Calculated properties

According to WC, hexagonal FeNiAs (P-62m, no. 189) (two-up, one-down spin sequence) has a calculated band gap of 0.0 eV.

At the BLYP level, orthorhombic In2STe2 (Imm2, no. 44) shows a calculated band gap of 0.8 eV.

At the HSE06 level, tetragonal Th2CrSnN2As2 (P-4m2, no. 115) shows a calculated band gap of 0.0 eV.

In experiments on RuAl2 (Fddd), the band gap is 0.3 eV (polycrystal, 95% dense, Arrhenius fit of resistivity above 500 K). According to r2SCAN+SOC, RuAl2 (Pnma) has a calculated band gap of 0.0 eV.

At the HSE06 level, tetragonal Ni8CuAg (P4/m, no. 83) shows a calculated band gap of 0.0 eV.

At the PBEsol level, tetragonal TiAu4 (I4/m, no. 87) (uniaxial strain ε = +0.5% along [100]) shows a calculated band gap of 0.0 eV.

According to PBEsol, tetragonal BaY2S2 (I4/mmm, no. 139) has a calculated band gap of 0.0 eV.

At the HSE12s level, a 2D form of ordered GeSe0.5Te0.5 (+3% uniaxial strain along the shortest lattice vector, other dimensions fixed) shows a calculated band gap of 1.0 eV.

At the HSE03 level, hexagonal Fe3SnTe2 (P6_3/mmc, no. 194) shows a calculated band gap of 0.0 eV.

According to TASK, monoclinic C16F8I2 (P2_1/c, no. 14) (at p = 4 GPa) has a calculated band gap of 2.3 eV.

According to GW (G0W0@PBEsol), monoclinic ordered Sr2Mg0.5Zn0.5Sb2 (Cm, no. 8) ((001) in-plane biaxial strain of +1.5%) has a calculated band gap of 1.1 eV.

At the HSE06+D3(BJ) level, TaMoReSe6 (Cm) shows a calculated band gap of 1.0 eV.

Experimentally, unstrained Mg2SnS4 (orthorhombic, Pnma) has a band gap of 2.05 eV (approximate). At the GLLB-SC level, tetragonal Mg2SnS4 (I-42m, no. 121) ((100) in-plane biaxial strain of +3.6%) shows a calculated band gap of 4.5 eV.

At the PBEsol level, triclinic CaGe2O5 ((010) in-plane biaxial strain of +2%) shows a calculated band gap of 2.4 eV.

According to rev-vdW-DF2, tetragonal Mg4Ta2Pd3Pt3 (P4/mmm, no. 123) has a calculated band gap of 0.0 eV.

According to vdW-DF, FeIr3 (Pm-3m) has a calculated band gap of 0.0 eV.